Ti2Nb4N3 (Cm); r²SCAN; atomic volume 13.0 Å^3/atom
Sc₃Ir₂Ag (Cmmm); GGA-PBEsol; atomic volume 17.1 Å^3/atom
SnBr₄ (I4̄2m); r²SCAN+D3(BJ); atomic volume 36.4 Å^3/atom; vs experiment: SnBr4 (P21/c): volume 38.96 Å³/atom (diffraction)
Cs3TaO2S2 (Imm2); r²SCAN; atomic volume 35.5 Å^3/atom
NbIrTiAl (F4̄3m); HSE06 (remark: not the ground state); atomic volume 15.6 Å^3/atom
TlCl2Br (Cm), at 4.5 GPa; r²SCAN+rVV10; atomic volume 24.7 Å^3/atom
CaIn₂As₂ (R3̄m); LDA; atomic volume 25.4 Å^3/atom
CuSeO₃ (P1̄), pressure: 8 GPa; LDA+U (remark: not the ground state); atomic volume 10.3 Å^3/atom; vs experiment: CuSeO3 (P21/c) at ambient pressure: volume 13.36 Å³/atom (diffraction)